DFT results

willemite-II Si3N4 by r²SCAN → density 3.48 g/cm³, energy above competing phases 100 meV/atom, cohesive energy 5.92 eV/atom [lab value: Si3N4 (P63/m): density = 3.2 g/cm³ (ceramic, hot-pressed, >95% Si3N4); Si3N4 (hexagonal): cohesive energy = 5.93 eV per atom (atomization energy from thermochemical data at 298 K)]
SrAl2O(BO3)2 (R32, #155) by r²SCAN → volume 13.9 Å³ per atom [lab value: volume = 13.84 Å³/atom (diffraction)]
Li2PtSb (F-43m, #216) by r²SCAN → density 8.75 g/cm³, energy above competing phases -20 meV/atom, cohesive energy 3.58 eV/atom, states at Fermi level 0.30 per eV per atom
Rb2ZrS3 (Cmcm, #63) by G₀W₀@r2SCAN (with r2SCAN's spin-orbit coupling added) → calculated least direct gap by G0W0 with spin-orbit coupling 3.35 eV, calculated excess of the least direct gap over the band gap by G0W0 with spin-orbit coupling 0.00 eV
Ru2Be3 (P4/mbm, #127) by r²SCAN → volume 9.9 Å³ per atom
LiSrB3S6 (Cc, #9) by r2SCAN with independent particles and HSE06's gap, at long wavelengths → long-wave birefringence by independent particles 0.364, long-wave refractive index by independent particles 2.08
NaLaGeSe4 (P21) by HSE06 → calculated least direct gap 2.48 eV
Co2ReN3 (P4/mmm, #123) by r²SCAN → density 9.75 g/cm³, cohesive energy 4.91 eV/atom, states at Fermi level 0.58 per eV per atom
KCO2(NO3) (P1, #1) by HSE06 → calculated least direct gap 5.58 eV
K4TiSiS6 (Cm, #8), gap: HSE06, wavelength: 589, thickness: 500 by r2SCAN with independent particles and HSE06's gap, at 589 nm → refractive index at 589 nm, if that lies below the direct gap 2.04, birefringence at 589 nm, if that lies below the direct gap 0.178
ThGeTe (I4/mmm) by r2SCAN+D4 → width of the clear window above the lowest plasmon 0.00 eV, width of the hyperbolic range of photon energy 0.65 eV, chroma C* 9, lightness L* 69, redness a* -2, yellowness b* -9
CsMgTaO4 (Pna21, #33) by r²SCAN → static dielectric constant 8.0
LiPd (P-6m2, #187) by r²SCAN → phonon-limited resistivity at 300 K along the best direction in r2SCAN 2.24 μΩ cm, ratio of the highest to the lowest resistivity by direction in r2SCAN 4.23, phonon-limited resistivity at 77 K by Ziman's formula in r2SCAN 0.47 μΩ cm, rise of the phonon-limited resistivity with temperature at 300 K in r2SCAN 0.37 % per K, Drude lifetime of the electrons at 300 K in r2SCAN 41.5 fs, plasma energy in r2SCAN 6.26 eV
BaGe2Se5 (Fd-3m, #227) by r2SCAN+rVV10 with independent particles and HSE06's gap, at 589 nm → birefringence at 589 nm, if that lies below the direct gap 0.000
YBC (Cmcm, #63) by PBEsol → calculated band gap 0.00 eV
Li2GeO3 (Cmc21, #36) by r2SCAN+rVV10 → density 3.57 g/cm³, energy above competing phases 25 meV/atom, cohesive energy 4.80 eV/atom [lab value: density = 3.5 g/cm³ (single crystal, 293 K, ultrasonic velocity)]
KNbWO6 (P2, #3) by r²SCAN → electronic permittivity 5.02, lowest optical vibration 22 cm⁻¹, highest vibration at Γ, with the longitudinal shift 971 cm⁻¹, largest principal refractive index 2.31, largest principal Born charge of Nb 9.59 e
NaWO3 (Im-3, #204) by r²SCAN → net magnetic moment 0.00 μB per atom
CaNdAlO4 (I4mm) by PBEsol → rise of pressure for each kelvin at fixed volume and 300 K by PBEsol 5.80 MPa/K
Ac2Ni2Cl (P-6m2, #187) by PBEsol → phonon-limited resistivity at 300 K along the best direction 47.47 μΩ cm, ratio of the highest to the lowest resistivity by direction 12.51, phonon-limited resistivity at 77 K by Ziman's formula 14.17 μΩ cm, rise of the phonon-limited resistivity with temperature at 300 K 0.35 % per K, Drude lifetime of the electrons at 300 K 9.3 fs, plasma energy in PBEsol 2.77 eV
LuCoC (P42/mmc) by r²SCAN → volume 14.3 Å³ per atom
Ag3AuS2 (C2/m, #12) by r2SCAN+rVV10 → formation energy -0.07 eV per atom
half-Heusler TaRuSb, temperature: 300 by Boltzmann equation in PET-OMAD, on a structure that the potential relaxed and DFT didn't → mean lattice thermal conductivity at 300 K by the Boltzmann equation in a learned potential 16.61 W/(m K), lattice thermal conductivity in its best direction at 300 K by the Boltzmann equation in a learned potential 16.61 W/(m K), lattice thermal conductivity in its worst direction at 300 K by the Boltzmann equation in a learned potential 16.61 W/(m K), ratio of the best direction's lattice thermal conductivity to the worst's at 300 K by the Boltzmann equation in a learned potential 1.00, mean lattice thermal conductivity with one isotope of each element at 300 K by the Boltzmann equation in a learned potential 16.78 W/(m K), mean width of the phonons, as a share of their frequency, at 300 K by the Boltzmann equation in a learned potential 0.6 %
Ti6AuSb (Pm-3, #200) by anisotropic Eliashberg theory in PBEsol → superconducting temperature by anisotropic Eliashberg theory 0.3 K
Ca2SiC2 (Ibam, #72) by r²SCAN → net magnetic moment 0.00 μB per atom
LiTi2Si2 (Immm) by PBE → net magnetic moment 0.00 μB per atom
C40 VSi2 (P6222) by r²SCAN (remark: the magnetic order is undecided) → largest atomic moment 0.18 μB, magnetisation 0.06 T, size of the spin polarisation at Fermi level 16 %, lead of parallel spins over the best other order 1 meV per magnetic atom
LuAgCdSe3 (Imm2) by r2SCAN+rVV10 → formation energy -1.09 eV per atom
cubic perovskite CsYbF3 by r2SCAN+rVV10 → net magnetic moment 0.00 μB per atom
NaBi2O2Cl3 (I4/mmm) by r²SCAN → formation energy -1.56 eV per atom
SiOF2 (Pnma, #62) by r2SCAN+rVV10 → formation energy -3.29 eV per atom
rhombohedral NaN3 by r2SCAN+rVV10 → calculated band gap 4.41 eV